First-principles data

According to PET-OMat-S (machine-learned potential), AlTe<sub>2</sub>Y<sub>6</sub> in P-62m has an isotropic shear modulus μ (Hill approximation) of 26.88 GPa, a Hill Young's modulus E<sub>H</sub> of 69.41 GPa, a stiffness matrix element C11 of 84.57 GPa, a stiffness matrix element C12 of 43.93 GPa, a stiffness matrix element C13 of 41.51 GPa and a stiffness matrix element C33 of 76.13 GPa.

At the PBEsol level, Cu<sub>5</sub>Pd<sub>5</sub>Y<sub>2</sub> in Pmmm shows a density of states N(E) averaged over approximately E<sub>F</sub> ± 0.4 eV of 0.332 states/eV per atom.

At the HSE06 level, the rock-salt indium(II) selenide (001) surface in Fm-3m (thickness t = 17.4 Å) shows a work function φ of 4.2 eV. Experiment gives InSe (R3m) a work function of 4.5 eV ((001) face, XPS secondary-electron cutoff).

According to WC, orthorhombic B4LaLuRh5 in Fmm2 (remark: doubtful: it includes the strain energy of another functional's geometry) has a mixing enthalpy with respect to Fmmm La<sub>2</sub>Rh<sub>5</sub>B<sub>4</sub> and Fmmm Lu<sub>2</sub>Rh<sub>5</sub>B<sub>4</sub> of 15.19 meV/atom.

According to r2SCAN+rVV10, a Ge-for-As substitution (Ge<sub>As</sub>) in AsMn<sub>3</sub> in P2<sub>1</sub>/m (sublattice concentration 1/8) has a largest local spin magnetic moment μ<sub>spin</sub> of 4.063 Bohr magnetons.

At the MACE-MPA-0+D3(BJ) (machine-learned potential) level, spinel zinc aluminum selenide shows an isotropic shear modulus μ (Hill approximation) of 33.47 GPa, a Hill Young's modulus E<sub>H</sub> of 88.13 GPa, a stiffness matrix element C11 of 105.8 GPa, a stiffness matrix element C12 of 67.24 GPa, a stiffness matrix element C44 of 48.39 GPa and a Poisson's ratio (Voigt–Reuss–Hill average) of 0.317.

According to HISS, a Te-for-Se substitution (Te<sub>Se</sub>) in a sheet of I<sub>2</sub>Mg<sub>2</sub>Se (sublattice concentration 1/9) has an EA of 3.2 eV.

According to r2SCAN, yttrium hypocarbide in P-3m1 has a unit-cell edge length a of 3.598 Å, a unit-cell parameter c of 6.246 Å, a density of 4.502 g/cm^3, an avg. NN distance r<sub>NN</sub> of 2.478 Å and a shortest nearest-neighbor distance of 2.478 Å.

According to HSE03, the BaGe<sub>2</sub>NiRu (100) surface in I-4m2 (thickness t = 8.1 Å) has a calculated electronic band gap of 0.0 eV.

At the HSE06 level, a thin (110)-oriented layer of In<sub>4</sub>ScY<sub>3</sub> (~10 Å thick, outermost In replaced by Ga) shows a density of states N(E) averaged over approximately E<sub>F</sub> ± 0.2 eV of 0.492 states/eV per atom.

At the r2SCAN level, Al<sub>5</sub>Cu<sub>4</sub>Fe<sub>2</sub>In<sub>3</sub> in C2 shows a density of states N(E) averaged over approximately E<sub>F</sub> ± 0.4 eV of 0.304 states/eV per atom, a spin polarization near the Fermi level of -31.04 % and a largest local spin magnetic moment μ<sub>spin</sub> of 1.895 Bohr magnetons.

According to HISS, the (101) surface of Y5NiAu4 in P4/mmm (3.4 Å film) (remark: doubtful: it includes the strain energy of another functional's geometry) has a surface formation energy of 1.3 J m⁻².

According to rMS-RPBEl, the GeV (001) surface in P2<sub>1</sub>3 (thickness t = 4.8 Å) has a work function φ of 4.0 eV.

According to PBEsol, CsMo3Te3 in P63/m has a bulk modulus B of 27 GPa.

According to PET-MAD-S 1.6 (machine-learned potential), a Se-for-S substitution (Se<sub>S</sub>) in Pd<sub>3</sub>S<sub>4</sub> in Fd-3m (sublattice concentration 1/32) has a substitutional energy of 0.1 eV.

At the r2SCAN level, the (110) surface of Ca2YAg in P4mm (10.3 Å film) shows a work function φ of 2.9 eV.

According to MS-PBEl, lithium aluminium oxide in R3m has a calculated electronic band gap of 2.5 eV.

At the PBEsol level, Mo<sub>4</sub>NiTa<sub>5</sub> in P4/mmm shows a density of states N(E) averaged over approximately E<sub>F</sub> ± 0.2 eV of 0.782 states/eV per atom.

At the r2SCAN level, a neutral Ga vacancy in Ca2AuGa in Fm-3m (32-atom cell) shows a density of states N(E) averaged over approximately E<sub>F</sub> ± 0.4 eV of 0.545 states/eV per atom.

At the PBEsol level, the BaClNSr (11-20) surface in R3m (thickness t = 15.7 Å) shows an ionization potential of 2.4 eV.

According to LDA, the neutral C vacancy (V<sub>C</sub>) (site 2 of 2) in germanium carbide in P2/m (Ge-rich case, periodic cell with 32 atoms) (remark: doubtful: it includes the strain energy of another functional's geometry) has a defect formation enthalpy ΔH<sub>f</sub> of 3.5 eV.

At the r2SCAN level, the neutral N vacancy (V<sub>N</sub>) (site 8 of 8) in Hf<sub>3</sub>N<sub>8</sub>TiZr<sub>4</sub> in Cm (supercell size: 48 atoms, reference: pure elements) (remark: doubtful) shows a defect formation enthalpy ΔH<sub>f</sub> of 3.5 eV.

At the r2SCAN level, Mg substituting for Bi in PtAgBi2 in P-3m1 (1 in 18) shows a unit-cell edge length a of 4.437 Å, a unit-cell parameter c of 5.704 Å, a ⟨d<sub>NN</sub>⟩ (dopant site, 6-fold coordination) of 2.859 Å and a lattice volume change on a per-atom basis of -1.014 %.

At the HSE06 level, a (010) film of TaPt2Si3 (about 9 Å thick (on the ordered crystal's own axes), with Hf for the outermost Ta) shows a work function φ of 3.8 eV.